First-principles data

Hf₃Zr₂O₁₀ [I4/mmm] by rSCAN → calculated smallest direct gap 4.048 eV
NbMoN2 [P-3m1], -1.5% biaxial strain in the (0001) plane by revPBE → DOS near EF (about ±0.2 eV) 0.450 states/eV per atom
orthorhombic Ta₃N₅, ε_biax = -3.6% in the (001) plane, all other strains zero by CHGNet 0.3.0+D3(BJ) (machine-learned potential) → E_strain 67.54 meV atom⁻¹, average in-plane normal stress (+ tensile, − compressive) -26.75 GPa
VAl3N [Pm-3m] by SevenNet-l3i5 (machine-learned potential) → E_f 0.13 eV atom⁻¹
matlockite PbFCl, ε_biax = -2.25% in the (001) plane, all other strains zero by DFT-LDA → lowest ω_opt(Γ) (< 0 if imaginary) 59.35 1/cm
Ir₆Li₆Zn₂SnGe [Fmm2] by PET-OMat-S (machine-learned potential) → bulk modulus K 133 GPa
Hg₂Ga₂SSe₃, freestanding sheet, constrained to the In₂Ga₂SSe₃ lattice by DFT (PBE) → avg. NN distance rNN 2.534 Å, height difference Δz between the highest and lowest atoms 5.230 Å, average nearest-neighbor distance at the 4-coordinate Hg site 2.585 Å
Nb4InC3 [P63/mmc], +1.6% uniaxial strain along [0001], other dimensions held by SevenNet-l3i5 (machine-learned potential) → E_strain 3.901 meV atom⁻¹, tension-positive uniaxial stress 5.575 GPa
GaAlN₂ [Cm], (100) plane strained biaxially by +2% by DFT (PBEsol) → atomic volume 11.2 Å3/atom
MoVN₂ [P4/mmm] by DFT (PBE) → calculated electronic band gap 0.00 eV
Mg₄Cd₄S₅Se₃ [R3m] by DFT (PBEsol) → density 3.923 g cm⁻³, avg. NN distance rNN 2.504 Å, lattice parameter along the a axis 4.140 Å, unit-cell edge length c 80.76 Å, average nearest-neighbor distance at the 4-coordinate Cd site 2.550 Å
Pb₂HfTiO₆ [Pmm2], +1.5% strain applied along the [010] axis by MACE-MPA-0 (machine-learned potential) → atomic volume 14.0 Å3/atom
half-Heusler VRuSb [F-43m] by r2SCAN+SOC → atomic volume 18.1 Å3/atom
GeBi₂Se₂Te₂ [I4̄m2] by r2SCAN meta-GGA → E_f -0.13 eV atom⁻¹
Ba2PbSn3O9 [P4/mmm] by MACE-MPA-0 (machine-learned potential) → isotropic shear modulus μ (Hill approximation) 80.72 GPa, Young's modulus (Voigt–Reuss–Hill average) 202.1 GPa, c11 243.6 GPa, c12 82.25 GPa, c13 80.46 GPa, c33 249.2 GPa
PbMgSSe [R3m], P = 2 GPa by DFT (PBE) → calculated electronic band gap 1.75 eV
NbFeSb half-Heusler by r2SCAN+rVV10 → bulk modulus K 182 GPa
Ti₂Sn₂S₇Se [P3m1] by DFT-LDA (remark: doubtful: it includes the strain energy of another functional's geometry) → E_f -0.91 eV atom⁻¹
HfTiSe₄ [Pc] by DFT-LDA (remark: doubtful: the gap is so narrow that the bands may be inverted) → effective mass of electrons 0.65 m0
hexagonal Ni₂In by MACE-MPA-0 (machine-learned potential) → atomic volume 14.1 Å3/atom; vs measured: volume 12.97 Å³/atom (diffraction)
Nb₃VO₈ [Cmmm] by vdW-DF-C09 → DOS near EF (about ±0.4 eV) 0.496 states/eV per atom, spin polarization around the Fermi energy 27.87 %, largest single-site spin moment (m_max) 1.923 μB
W₂Mn₃Si [P6₃/mmc], -2.4% strain applied along the [0001] axis by SCAN → DOS near EF (about ±0.4 eV) 0.717 states/eV per atom, spin polarization around the Fermi energy 40.49 %, largest single-site spin moment (m_max) 1.676 μB
BePbSTe [R3m] by PET-OMAD-S (machine-learned potential) → c11 99.33 GPa, c12 56.00 GPa, c13 19.94 GPa, c33 92.71 GPa, c44 -13.54 GPa
Mg₂Zn₃O₅ [I4̄m2], -0.75% strain applied along the [001] axis by DFT (PBEsol) → atomic volume 11.9 Å3/atom
InSbSe3 [R3m] by DFT-LDA → atomic volume 24.9 Å3/atom
V₉Tc₄P [P6₃/mmc] by DFT (PBE) → atomic volume 14.3 Å3/atom
CoPd₃Cu₂Sn₆ [P3̄m1] by MACE-MPA-0 (machine-learned potential) → isotropic shear modulus μ (Hill approximation) 27.40 GPa, Young's modulus (Voigt–Reuss–Hill average) 74.53 GPa, c11 113.4 GPa, c12 84.09 GPa, c13 64.02 GPa, c33 148.6 GPa
Ga₂Al₃P₄As [Imm2] by r2SCAN meta-GGA → atomic volume 20.9 Å3/atom
MgCd4Zn3O8 [Pm], -1.2% uniaxial strain along [001] by SevenNet-0 (machine-learned potential) → E_strain 0.492 meV atom⁻¹, tension-positive uniaxial stress -0.893 GPa
SrCN₂ [R3̄m] by AM05 (remark: doubtful) → DOS near EF (about ±0.2 eV) 0.117 states/eV per atom
stishovite (SiO2) [P42/mnm], +1.2% uniaxial strain along [110] by DFT (PBE) → average transverse strain -0.099 %
Ba₂CaSnH₈ [P4mm], constrained to the Ba₂PbSnH₈ lattice by PBE+D3(BJ) → avg. NN distance rNN 2.260 Å, average nearest-neighbor distance at the 5-coordinate Ca site 2.228 Å